thiocyanogen (space group P212121, No. 19), with the lattice vectors of C2N2Se2 by HSE06+D3(BJ) => calculated min. direct gap 4.084 eV
Ti2V2Cu3 (space group P3m1, No. 156) by PET-MAD-S 1.6 (machine-learned potential) (remark: without LO-TO splitting) => top zone-centre optical mode 341 1/cm
Be3HgZn3Se7 (space group R3m, No. 160) by SevenNet-0 (machine-learned potential) => lowest optical phonon frequency at Γ (imaginary shown as negative) 25.49 1/cm
GdAgOSe (space group P4/nmm, No. 129), (001) biaxial strain, ε = +3% by PBEsol+SOC => maximum spin magnetic moment on a single atom 6.727 μ_B, maximum on-site orbital magnetic moment (absolute value) 0.027 μ_B
ε-plutonium by LDA (remark: not the ground state) => net spin moment 5.58 μB per atom
rock-salt tin selenide (space group Fm-3m, No. 225) by r2SCAN => cell volume per atom 27.1 Å3/atom [measured: volume = 27.27 Å³/atom (diffraction)]
SbB4N5 (space group I-4) by MS-PBEl => orientationally averaged effective hole mass (harmonic average) 1.228 m0
yttrium tantalate (space group Cmc21, No. 36), with the lattice vectors of BiTaO4 by r2SCAN (remark: doubtful) => orientationally averaged effective hole mass (harmonic average) 3.146 m0
ordered Cs3Ta0.5Nb0.5S4 (space group P-43m, No. 215) by r2SCAN => cell volume per atom 37.7 Å3/atom
MgCdHg2S4 (space group P4mm) by BEEF-vdW => electronic density of states near the Fermi level (within about 0.2 eV) 0.304 states/eV per atom
SnTiVN4 (space group Cmc21) by HISS => cell volume per atom 9.9 Å3/atom
MnCo3 (space group P-6m2, No. 187) by r2SCAN => calculated VBM–CBM gap 0.00 eV
BaPbTi2O6 (space group Amm2, No. 38), uniaxial strain ε = +2.4% along [010] by BLYP => cell volume per atom 14.4 Å3/atom
Cu7Tl (space group Fm-3m) by GFN1-xTB (tight binding) (remark: without LO-TO splitting) => top zone-centre optical mode 151 1/cm
Rb2CoF4 (space group I4/mmm, No. 139), uniaxial strain ε = -1% along [110] by r2SCAN => electronic density of states near the Fermi level (within about 0.2 eV) 0.603 states/eV per atom, spin polarization near the Fermi level -100 %, maximum spin magnetic moment on a single atom 2.748 μ_B, uniaxial stress (tension positive) -0.743 GPa
In2AlSb3 (space group Cmcm, No. 63) by LDA => electronic density of states near the Fermi level (within about 0.4 eV) 0.431 states/eV per atom
C38H22 (space group P21/c, No. 14) by HSE06+D3(BJ) (remark: doubtful: the cell isn't fully relaxed) => calculated min. direct gap 1.986 eV, orientationally averaged effective hole mass (harmonic average) 3.421 m0
gold(III) chloride (space group P21/c, No. 14), (001) biaxial strain, ε = +0.5% by LDA (remark: doubtful) => orientationally averaged effective hole mass (harmonic average) 3.055 m0
FeCo3Si2 (space group Cm, No. 8), 53% unlike-species pairs, Cm ordering by r2SCAN => net spin moment 0.92 μB per atom
AgBiTe (space group C2/c) by PBEsol => lowest optical phonon frequency at Γ (imaginary shown as negative) 24.92 1/cm
Pd3Si4 (space group C2/m) by r2SCAN => enthalpy of formation -0.28 eV/atom
Co2Pd3Ni3 (space group Pmmm, No. 47) by SevenNet-l3i5 (machine-learned potential) => enthalpy of formation 0.05 eV/atom
Lu6PtIn2 (space group P-62m, No. 189) by PBEsol => electronic density of states near the Fermi level (within about 0.2 eV) 1.231 states/eV per atom
FeNi3Pt4 (space group I4/mmm, No. 139) by PBEsol => cell volume per atom 13.0 Å3/atom